{"formula": "TeO2", "sg": "P21", "xc": "r2SCAN+rVV10", "magnetic moment per atom [μ_B/atom]": 0.0}
{"formula": "wurtzite BeO", "sg": "P6₃mc", "xc": "DFT (r2SCAN)", "volume [Å³ per atom]": 7, "measured": "volume = 6.90 Å³/atom (diffraction)"}